{"formula": "(103)-oriented BaSnAs2 surface", "sg": "I-42d", "xc": "r²SCAN+rVV10", "E_surf [J m⁻²]": 0.66}
{"formula": "(0001)-oriented Ti2C surface", "sg": "P63mc", "xc": "DFT-r2SCAN", "E_surf [J m⁻²]": 1.92}
{"formula": "Sc5Ta2N8", "sg": "C2/m", "xc": "DFT-r2SCAN", "mass density [g/cm³]": 6.57, "energy relative to competing phases [meV per atom]": 28, "cohesive energy of the solid [eV atom⁻¹]": 6.83, "DOS(EF) [per eV per atom]": 0.15}
{"formula": "Rb3Mg2Cl7", "sg": "I4/mmm", "xc": "DFT-HSE06", "calculated min. direct gap [eV]": 6.48}
{"formula": "(110)-oriented NaAlSe2 surface", "sg": "Pna21", "xc": "DFT-r2SCAN", "E_surf [J m⁻²]": 0.46}
{"formula": "CdSnAs4", "sg": "Pnma", "xc": "r²SCAN+rVV10", "net magnetic moment μ [μB/atom]": 0.00}
{"formula": "(110)-oriented Al2GeS surface", "sg": "I-42d", "xc": "DFT-r2SCAN", "valence band maximum below the vacuum level [eV]": 5.22}
{"formula": "MgZnO2", "sg": "P4/mmm", "xc": "DFT-r2SCAN", "calculated min. direct gap [eV]": 3.65, "expt.": "MgZnO2 (alloy, P63mc): band gap = 4.5 eV (film)"}
{"formula": "La2O2(O2)", "sg": "C2/m", "xc": "DFT-r2SCAN", "mass density [g/cm³]": 6.10, "energy relative to competing phases [meV per atom]": -67, "cohesive energy of the solid [eV atom⁻¹]": 6.35}
{"formula": "MgNiSiO4", "sg": "Imma", "xc": "r²SCAN+U (on a learned potential's structures, which DFT didn't relax again where its forces were small, with any size correction from that potential's own relaxations)", "remark": "here with no correction for the supercell's size", "Em(V_O) along the lowest-barrier path [eV]": 2.21}
{"formula": "La7O6(O2)5", "sg": "C2/m", "xc": "DFT-r2SCAN", "heat of formation [eV atom⁻¹]": -2.81}
{"formula": "Ba2Pd2Zn", "sg": "Immm", "xc": "DFT-r2SCAN", "modulus of elasticity in shear [GPa]": 14, "E-modulus [GPa]": 36}
{"formula": "WTc2Si", "sg": "P4/mmm", "case": "interstitial H", "xc": "DFT-r2SCAN", "Eb of one added H atom [eV]": -0.88, "lattice volume expansion due to a single hydrogen interstitial [Å^3]": 1.7, "M_tot(host cell + one H atom) − M_tot(host cell) [Bohr magnetons]": 0.00}
{"formula": "Li6MgSiAs4", "sg": "I-42m", "xc": "DFT-r2SCAN", "heat of formation [eV atom⁻¹]": -0.72}
{"formula": "Ag3Sn5P6", "sg": "I-43m", "xc": "DFT-r2SCAN", "optical dielectric constant calculated with r2SCAN": 15.55}
{"formula": "LiCuMgSnS4", "sg": "I-4", "xc": "HSE06+D3", "V/N [Å³/atom]": 20.4}
{"formula": "Hf3SiS8", "sg": "C2/m", "xc": "r²SCAN+rVV10", "net magnetic moment μ [μB/atom]": 0.00}
{"formula": "(112)-oriented CuSiP2 surface", "sg": "I-42d", "xc": "DFT-r2SCAN", "E_surf [J m⁻²]": 0.90}
{"formula": "(001)-oriented Hf7Pd35Te12 surface", "sg": "I4/mmm", "xc": "DFT-r2SCAN", "remark": "on (001), next to Te", "ΔE‡_diss(H2S*, r²SCAN) [eV]": 1.94, "r2SCAN activation energy for H2S dissociation from the gas phase [eV]": 1.84, "DFT-r2SCAN energy of side-by-side H2S dissociation products [eV]": 1.60, "TS energy for H2S bond scission calculated with the r2SCAN meta-GGA [eV]": 1.84}
{"formula": "SrGa4O7", "sg": "C2/c", "xc": "DFT-r2SCAN", "V/N [Å³/atom]": 14.2, "expt.": "volume = 14.11 Å³/atom (diffraction)"}
{"formula": "TaIr5Ga2", "sg": "I4/mmm", "xc": "DFT-r2SCAN", "heat of formation [eV atom⁻¹]": -0.53}
{"formula": "La12CoNi9Ir2Al12", "sg": "Pm", "xc": "r²SCAN+rVV10", "energy relative to competing phases [meV per atom]": 38, "DOS(EF) [per eV per atom]": 0.33}
{"formula": "Sc8Ag4Ga3Sn", "sg": "Pm-3m", "case": "(221) surface", "xc": "DFT-r2SCAN", "E_surf [J m⁻²]": 1.36}
{"formula": "(001)-oriented Pd2Te3S surface", "sg": "P21", "xc": "r²SCAN+rVV10", "E_surf [J m⁻²]": 0.22}